Computed values

We ran PBEsol on hexagonal Ga3N2As in P63mc and found that its mass density is 5.898 g/cc, its average nearest-neighbor distance ⟨dNN⟩ is 2.030 Å, its unit-cell edge length a is 3.420 Å, its cell parameter along the c axis is 17.36 Å and its mean As-site bond distance (CN = 4) is 2.354 Å.

We ran SCAN on monoclinic ordered GeS0.25Se0.25Te0.5 in Pm and found that its calculated band gap Eg is 0.5 eV.

When Hf2ZrTiO8 in P2 is calculated with HSE06, the calculated band gap Eg is 4.5 eV.

When cubic potassium silicofluoride in Fm-3m is calculated with PBE, the average volume per atom is 16 Å^3/atom. Experiment gives K2SiF6 (Fm-3m) a volume of 14.99 Å³/atom (diffraction).